Formula & Symmetry & Case & Functional & Remark & Result & observed \\
\hline
ThGa3 & P63/mmc & (0001) surface & r2SCAN & - & specific surface energy 1.11 J/m² & - \\
orthorhombic Se8 Th1 Y6 & #65 & - & r2SCAN & - & density ρ 6.07 g cm⁻³; E_coh 5.43 eV/atom; density of states at the Fermi level 0.471 per eV per atom & - \\
cubic magnesium silicide & - & - & r2SCAN & - & shear modulus μ 51 GPa; elastic modulus (E) 119 GPa & shear modulus 47.6 GPa (single crystal, isotropic average of measured single-crystal elastic constants), Young's modulus 120 GPa (antifluorite) \\
tetragonal Co2 Hf1 Li2 Si2 Zr1 & #115 & - & r2SCAN & - & shear modulus μ 95 GPa; elastic modulus (E) 236 GPa & - \\
cubic Cs1 O6 Ru2 & #227 & - & r2SCAN & - & cell volume per atom 14.4 Å³/atom & - \\
NbOsSb & F-43m & - & r2SCAN & - & bulk elastic modulus 196 GPa & - \\
monoclinic Al1 Ca2 Li1 Mg12 Ni4 O20 & #12 & - & r²SCAN+U+rVV10, without spin-orbit coupling, over all directions & - & effective mass of electrons 2.93 mₑ & - \\
TlGa3Mo3O11 & P63mc & (10-11) surface & r2SCAN & may be polar & specific surface energy 1.80 J/m² & - \\
tetragonal B1 O4 Pa1 & #88 & - & HSE06 & - & computed minimum vertical gap between the valence and conduction bands 3.95 eV; computed electronic band gap Eg with SOC included 3.71 eV & - \\
orthorhombic Sc2 Se4 Zn1 & #62 & - & HSE06 & - & computed minimum vertical gap between the valence and conduction bands 2.08 eV; computed electronic band gap Eg with SOC included 1.93 eV & Sc2 Se4 Zn1 (Fd-3m): band gap 1.33 eV (powder, band-to-band photoluminescence peak), band gap 1.35 eV (powder, diffuse reflectance) \\
cubic Nb1 Ru15 Ti16 (110) & #225 & - & r2SCAN & - & specific surface energy 2.75 J/m² & - \\
rhombohedral Ge1 Mg2 Mn1 O6 & #146 & - & r²SCAN+U & - & bulk elastic modulus 203 GPa & - \\
trigonal C1 Pd2 Ta2 & #164 & - & r2SCAN & - & formation enthalpy -0.45 eV/atom & - \\
K8Na7RuC16 & Pm & - & r2SCAN & the magnetic order is undecided & largest local moment 1.57 μB; saturation magnetic polarisation Js 0.06 T; energetic preference for ferromagnetism over the lowest-lying alternative ordering -2 meV per magnetic atom & - \\
orthorhombic Mg3 Ni1 O4 & #63 & - & r²SCAN+U & - & density ρ 3.71 g cm⁻³; signed distance to the hull of all other phases (positive above) 107 meV atom⁻¹ & - \\
rhombohedral Hf15 N15 O9 Ti1 & #146 & - & r2SCAN & - & formation enthalpy -2.51 eV/atom & - \\
cubic Co3 Ga8 Ni1 Rh4 & #221 & - & r2SCAN & - & largest local moment 1.28 μB; saturation magnetic polarisation Js 0.05 T; spin polarization ratio at the Fermi energy (absolute value) 23 %; energetic preference for ferromagnetism over the lowest-lying alternative ordering -55 meV per magnetic atom & - \\
hexagonal B4 Ho1 Sc1 & #191 & - & r2SCAN & - & bulk elastic modulus 184 GPa & - \\
cubic Al3 Fe1 O24 Pb4 Sr4 V4 & #215 & - & HSE06 & - & formation enthalpy -2.34 eV/atom & - \\
orthorhombic Ca4 Cr3 O16 V1 & #21 & - & r²SCAN+U & - & shear modulus μ 26 GPa; elastic modulus (E) 71 GPa & - \\
cubic nickel digermanide & #225 & - & r2SCAN & - & bulk elastic modulus 122 GPa & - \\
CsSc2ThAsTe3 & R3m & - & r2SCAN & - & cell volume per atom 30.9 Å³/atom & - \\
trigonal As1 Hf13 Lu3 Te31 & #156 & - & r2SCAN & - & formation enthalpy -1.01 eV/atom & - \\
hexagonal C4 Re2 W3 & #194 & - & r2SCAN & - & cell volume per atom 10.8 Å³/atom & - \\
triclinic Cd4 Ge1 Mg4 Se16 Zn7 & #1 & - & HSEsol & - & formation enthalpy -0.87 eV/atom & - \\
trigonal Cl2 Ge1 Si4 & #164 & - & HSE06 & - & computed minimum vertical gap between the valence and conduction bands 1.20 eV; computed electronic band gap Eg with SOC included 1.08 eV & - \\
monoclinic H2 O8 Sb2 Sn1 & #12 & - & r²SCAN+rVV10 & - & formation enthalpy -1.46 eV/atom & - \\
monoclinic Al2 Li2 S3 Se1 & #5 & neutral aluminum vacancy & r2SCAN & - & change in net magnetic moment per vacancy 1 μB & - \\
rhombohedral Au6 Bi4 Fe1 Hg1 Sb12 & #148 & - & r2SCAN & - & cell volume per atom 26.2 Å³/atom & - \\
SnSb3S3Br5 & P1 & - & the study of doping limits (r²SCAN+rVV10, against HSE06's band edges) & - & p-type doping limit above the VBM 0.98 eV; E_CBM − E_pin for n-type doping 1.12 eV; lesser of the p-type doping limit above EV and the n-type doping limit below EC 0.98 eV & - \\
cubic Al2 C1 Nb3 (110) & #213 & - & r²SCAN+rVV10 & - & specific surface energy 2.63 J/m² & - \\
Sc2BiSb & R-3m & (10-14) surface, slab: large & the study of adsorption in BEEF-vdW (on RPBE's structures) & - & BEEF-vdW ensemble uncertainty in the O adsorption energy 0.35 eV & - \\